Calculated properties

Compound & Symmetry & System & Method & Remark & Result & measured \\
\hline
Hf2Zr2N3 & I4/mmm & - & r2SCAN+rVV10 & doubtful: it includes the strain energy of another functional's geometry & heat of formation -1.8 eV atom⁻¹ & - \\
zinc molybdate & I4_1/a & P = 12 GPa & PET-OMat-S (machine-learned potential) & without LO-TO splitting & highest phonon wavenumber at q = 0 (without LO–TO splitting) 799 cm⁻¹ & ZnMoO4 (P2/c) at ambient pressure: highest zone-centre phonon = 878 cm⁻¹ (powder, FT-Raman) \\
TiNbRu2 & P4/mmm & - & r2SCAN & without LO-TO splitting & highest phonon wavenumber at q = 0 (without LO–TO splitting) 257 cm⁻¹ & - \\
Cs2PbZn2Se4 & C2/m & - & MACE-MPA-0+D3(BJ) (machine-learned potential) & - & arithmetic mean of the Voigt and Reuss shear moduli 16.23 GPa; aggregate Young's modulus Y (VRH) 40.92 GPa; Poisson's ratio (Hill) 0.260; v_L (polycrystal) 2.994 km s⁻¹; transverse sound velocity v_t of the polycrystalline aggregate 1.705 km s⁻¹; Debye temperature Θ_D from the average sound velocity 180.8 K & - \\
La3Sn & Pm-3m & - & LDA (VWN) & - & calculated energy gap 0.0 eV & - \\
Li2SiSe3 & Cc & - & r2SCAN & doubtful & electron band mass 1.24 m_0 & - \\
Ti4Ni4In2BiSb & I-4 & biaxially strained by -0.5% in the (001) plane & CHGNet 0.3.0 (machine-learned potential) & - & lowest ω_opt(Γ) (< 0 if imaginary) 50.20 cm⁻¹ & - \\
Co3InAl2 & P4/mmm & - & HSE06 & - & stiffness matrix element C33 285.0 GPa; stiffness matrix element C44 124.1 GPa; Poisson's ratio (Hill) 0.237; v_L (polycrystal) 6.557 km s⁻¹; transverse sound velocity v_t of the polycrystalline aggregate 3.849 km s⁻¹; Debye temperature Θ_D from the average sound velocity 550.5 K & - \\
Hf2NbV5S12 & P1 & +2.4% biaxial strain in the (001) plane & MACE-MPA-0 (machine-learned potential) & - & elastic strain energy 5.799 meV atom⁻¹; mean biaxial stress (tension positive) 1.875 GPa & - \\
Ba3SrN4Br2 & P1 & - & PBEsol & - & Debye temperature Θ_D from the average sound velocity 234.1 K & - \\
MgZr2Rh & P4mm & uniaxially strained by +1% along [110] & r2SCAN & - & lattice constant a 3.265 Å; c-axis lattice parameter 7.408 Å; D_calc 6.513 g cm⁻³; nearest-neighbor distance averaged over all atoms 2.842 Å; smallest first-neighbour distance of zirconium 2.740 Å; distance from Zr to its farthest first-shell neighbor 3.815 Å & - \\
Hf3SSe4Te & P3m1 & +1% [11-20] uniaxial strain, lateral dimensions fixed & LAK & - & density of states within about 0.2 eV of the Fermi energy 0.135 states/eV per atom & - \\
BaRh2Cd & R-3m & - & PBEsol & - & bulk modulus B 73 GPa & - \\
In4AlN2P3 & R3m & - & PBEsol & without LO-TO splitting & highest phonon wavenumber at q = 0 (without LO–TO splitting) 679 cm⁻¹ & - \\
Sr2CaO3 & P-3m1 & +1% (0001) biaxial strain, out-of-plane dimension fixed & PBEsol & - & calculated energy gap 3.2 eV & - \\
MoVSi & P4/nmm & - & PBEsol & - & density of states within about 0.2 eV of the Fermi energy 0.667 states/eV per atom; direction-averaged Drude plasma frequency 3.705 eV; Drude ħω_p (ab-plane component) 4.190 eV; bare c-axis plasma frequency ω_p,c 2.464 eV; orientationally averaged ρλ figure of merit 13.31 10⁻¹⁶ Ω m²; bulk resistivity × MFP, basal plane 10.59 10⁻¹⁶ Ω m² & - \\